PBEsol0 run on cubic pyrochlore Ca2Ta2O7, Fe at the Ta position (Fe_Ta), 1 in 8 (remark: doubtful) finished: calculated widest band gap in the vicinity of the Fermi level = 1.236 eV
PBEsol run on MnFe2Ge (Fm-3m) finished: net magnetic moment μ = 0.75 μ_B/atom [observed: MnFe2Ge (hexagonal DO19, P63/mmc): saturation moment per atom 1.255 μB (5 K, vibrating sample magnetometry)]
r2SCAN run on Na2CdSnS4 (I-4), Sr substituting for Na (site 2 of 2), 1 in 8 (remark: doubtful) finished: net μ_spin per cell = 0.444 Bohr magnetons, largest local spin magnetic moment μ_spin = 0.042 Bohr magnetons
r2SCAN run on Nb3Ni5Sb5 (P1), Mo substituting for Nb (site 1 of 2), 1 in 6 finished: unit cell dimension a = 5.932 Å, cell length b = 7.148 Å, cell length c = 7.195 Å, average of the 4 shortest interatomic distances from the doping site = 2.441 Å, atomic volume change ΔΩ/Ω0 = -0.602 %
PBEsol run on Pd3AuCu (C2/c) finished: E_f = -0.06 eV atom⁻¹
HSE06 run on UCuPO (P4/nmm), (100) surface plane, 5.6 Å film finished: largest local spin magnetic moment μ_spin = 1.756 Bohr magnetons
r2SCAN run on Y5AgIn4 (P4/mmm), Cd at the In position (Cd_In) (14-fold site), 1 in 16 finished: substitution energy E_sub = 0.43 eV
optB88-vdW run on Hg2PoTe (P4/mmm) finished: electronic DOS in a window of about ±0.4 eV centered on the Fermi energy = 0.578 states/eV per atom
EAM (force field) run on Ti4WCo3 (P4/mmm) finished: VRH shear modulus G = 50.30 GPa, Young's modulus E in the Hill approximation = 135.4 GPa, second-order elastic constant C11 = 176.3 GPa, second-order elastic constant C12 = 130.8 GPa, second-order elastic constant C13 = 133.7 GPa, second-order elastic constant C33 = 168.6 GPa
rVV10 run on Pt3SnSeS7 (P1), N at the S position (N_S) (site 2 of 7), 1 in 28 finished: net μ_spin per cell = 1 Bohr magnetons, largest local spin magnetic moment μ_spin = 0.607 Bohr magnetons
LDA run on SrPtTeO6 (P312), (11-20) surface plane, 5.2 Å film (remark: doubtful: it includes the strain energy of another functional's geometry) finished: E_surf = 1.54 J m-2
PBEsol run on Sn2Ge4TeS5 (Pm) finished: E_f = -0.27 eV atom⁻¹
r2SCAN+D3(BJ)-ATM run on CsVI3 (P63/mmc), (10-10) surface, 13.8 Å film (remark: not the ground state) finished: E_surf = 0.15 J m-2
HSE06 run on Ba4BiSe2 (I41/amd), P at the Se position (P_Se), 1 in 8 finished: electronic DOS in a window of about ±0.4 eV centered on the Fermi energy = 0.534 states/eV per atom
r2SCAN+rVV10 run on Na3Mn2SbO6 (C2/m), neutral Sb vacancy, 48-atom cell, from the pure elements finished: energy of formation = 2.37 eV
DD-r2SCANH run on In3Al2Sb5 (I-4m2) finished: calculated widest band gap in the vicinity of the Fermi level = 1.000 eV, calculated energy separation between the highest filled and lowest empty states = 1.000 eV
PBEsol run on Ti2NiPtAl10 (I4/mmm) finished: electronic DOS in a window of about ±0.4 eV centered on the Fermi energy = 0.500 states/eV per atom, VRH shear modulus G = 59.56 GPa, Young's modulus E in the Hill approximation = 153.2 GPa, maximum zone-centre phonon frequency ω_max of the modelled cell = 398.4 cm-1, E_mix (ref. TiNiAl5 and TiPtAl5, both P4/mmm) = 1.389 meV per atom, Poisson's ratio (Hill) = 0.286
r2SCAN run on SrTaF7 (P21/m), (010) surface plane, 14.4 Å film finished: calculated VBM–CBM gap = 5.96 eV
HSE06 run on Ti2TaMo3 (P3m1), (11-20) surface plane, 4.5 Å film finished: work function φ = 4.58 eV
r2SCAN+SOC run on TaRu6Al5 (Cmmm) finished: electronic DOS in a window of about ±0.4 eV centered on the Fermi energy = 0.597 states/eV per atom
HSE03 run on MoCo2Cu (I4/mmm) finished: ΘD (elastic) = 480.4 K
PBEsol run on CdGaAsS (R3m) finished: calculated widest band gap in the vicinity of the Fermi level = 0.515 eV, calculated energy separation between the highest filled and lowest empty states = 0.515 eV
r2SCAN+rVV10 run on Ta2TiO6 (P42/mnm), (001) surface plane, 4.4 Å film finished: net magnetic moment μ = 0.00 μ_B/atom
HISS run on MoSi2 (Pnma) finished: electronic DOS in a window of about ±0.4 eV centered on the Fermi energy = 0.054 states/eV per atom
HISS+SOC run on Au2Zn2In (P4/mbm), (100) surface plane, 3.9 Å film finished: electronic DOS in a window of about ±0.2 eV centered on the Fermi energy = 0.284 states/eV per atom
r2SCAN run on NbSiBi (P4/nmm) finished: unit cell dimension a = 3.726 Å, cell length c = 8.456 Å, mass per unit volume = 9.333 g/cm³, mean nearest-neighbour (NN) spacing = 2.744 Å, average bond length from Bi to its 9 closest atoms = 3.167 Å
HSE06 run on Zr4InC2S (P-6m2), neutral S-on-C antisite defect (S_C), 32-atom cell, from the pure elements (remark: doubtful: it includes the strain energy of another functional's geometry) finished: energy of formation = -0.32 eV
HSE06 run on BaAu2SiS3Se (P1), P at the S position (P_S) (site 3 of 3), 8.33% P finished: calculated widest band gap in the vicinity of the Fermi level = 1.540 eV, calculated energy separation between the highest filled and lowest empty states = 0.000 eV
BEEF-vdW run on Hf2NiP (P-1), As at the P position (As_P), 1 in 8 finished: electronic DOS in a window of about ±0.4 eV centered on the Fermi energy = 0.656 states/eV per atom
PBEsol run on Lu2S2Te (Immm) (remark: doubtful: it relaxed to a cell whose proportions differ from the given one's by over 8%) finished: VRH shear modulus G = 28.00 GPa, Young's modulus E in the Hill approximation = 70.98 GPa, Poisson's ratio (Hill) = 0.268, polycrystalline longitudinal sound velocity = 3.655 km/s, polycrystalline transverse sound velocity = 2.059 km/s, ΘD (elastic) = 226.7 K
HSE06 run on InAl2N2P (Cm), neutral P interstitial, 36-atom cell finished: calculated widest band gap in the vicinity of the Fermi level = 0.673 eV, calculated energy separation between the highest filled and lowest empty states = 0.000 eV
LDA run on IrCuO4 (I41md), neutral vacancy on the O sublattice (V_O) (next to 1 Cu and 2 Ir), 24-atom cell finished: electronic DOS in a window of about ±0.4 eV centered on the Fermi energy = 0.631 states/eV per atom